Computed values

tetragonal RuAl2 in I4/mmm was studied in r2SCAN, where its bulk modulus equals 185 GPa.
Within r2SCAN+D3(BJ)-ATM, hexagonal ScZrN in P-6m2 is found to have a density of states within about 0.2 eV of the Fermi level of 0.332 states/eV per atom.
Within MACE-MPA-0 (machine-learned potential), cubic V3Fe in Pm-3n is found to have a formation energy of -0.17 eV/atom.
rhombohedral BaPdLi2 in R-3m was studied in PBEsol, where its volume equals 24.2 Å³/atom.
monoclinic ordered CuGaSe0.5Te1.5 in C2 (biaxially strained by -1.2% in the (001) plane) was studied in HSE06, where its longest distance from Te to its first shell of neighbours equals 2.637 Å and its strain normal to the (001) plane equals 1.060 %.
Within optB88-vdW, rhombohedral antimony in R-3m (sheared by +1.12% between the [1-100] and [0001] axes) is found to have a theoretical band gap of 0.00 eV. In experiments on unstrained Sb (amorphous), the band gap is 0.1 eV.
Within BLYP, tetragonal MgNi2Ga in P4/mmm (remark: doubtful: it includes the strain energy of another functional's geometry) is found to have a formation energy of -0.27 eV/atom.
Within PBEsol, orthorhombic CsLi2Sb in Pmmn (remark: without LO-TO splitting) is found to have a highest zone-center phonon of 397 cm-1.
Within r2SCAN, B11 TiCu (biaxially strained by -1.5% in the (110) plane) is found to have a volume of 13.8 Å³/atom. When unstrained TiCu (P4/nmm) is measured, the volume is 14.22 Å³/atom (diffraction).
Within HSE06, orthorhombic ordered Hf0.5Zr0.5TaSi in Fmm2 is found to have a volume of 17.2 Å³/atom.
Within DD-RSH-CAM, orthorhombic Ti4Pt4Pb3Si in Amm2 is found to have a theoretical band gap of 0.70 eV.
In5As4Sb in I-4m2 was studied in PET-OMAD-S (machine-learned potential), where its bulk modulus equals 49 GPa.
gamma-indium monoselenide in R3m (under an applied pressure of 3 GPa) was studied in LDA, where its volume equals 25.9 Å³/atom.
Within rev-vdW-DF2, rhombohedral Al6Si5 in R-3c (biaxially strained by -0.8% in the (0001) plane) is found to have a theoretical smallest direct gap of 0.889 eV.
cubic TaRuAs in F-43m was studied in r2SCAN, where its theoretical smallest direct gap equals 1.287 eV.
cubic NaLi3TiS4 in P-43m was studied in r2SCAN, where its volume equals 22.8 Å³/atom.
cubic SnPtGe in F-43m was studied in r2SCAN, where its bulk modulus equals 117 GPa.
Au5Al in P-62m was studied in PBEsol, where its resistivity at 300 K equals 9.9 μΩ cm.
Within r2SCAN, orthorhombic La2LuNi2 in Cmmm is found to have a lowest optical phonon at the zone centre (negative if imaginary) of 68.47 cm⁻¹, an electron-phonon coupling constant λ of 0.580 and an electrons' mean free path at 300 K of 3.057 nm.
rhombohedral Pt2Ag3 in R-3m was studied in PET-OMat-S (machine-learned potential), where its elastic constant C44 equals 29.22 GPa, its Poisson's ratio (Hill average) equals 0.349, its longitudinal speed of sound in a polycrystal equals 3.799 km/s, its transverse speed of sound in a polycrystal equals 1.831 km/s and its elastic Debye temperature equals 240.2 K.
tetragonal Al4NAs2Sb in I-4 (at the lattice parameters of Ga4NAs2Sb) was studied in HSE06, where its theoretical smallest direct gap equals 0.823 eV.
Within MACE-MPA-0 (machine-learned potential), tetragonal Pd3CuZn2 in P4/mmm (remark: doubtful: the cell is unstable against strain in DFT) is found to have a bulk modulus of 137 GPa.
Within r2SCAN, monoclinic CoAgInSe3 in Cm (remark: not the ground state) is found to have a largest spin moment on one atom of 2.432 μB.
Within r2SCAN, monoclinic La3YLu2Se3S3 in Cm is found to have a density of 6.840 g/cm³, a mean distance to the nearest neighbour of 2.780 Å, a lattice constant a of 6.965 Å, a lattice constant b of 12.06 Å, a lattice constant c of 7.254 Å and a β of the conventional cell of 108.7 °.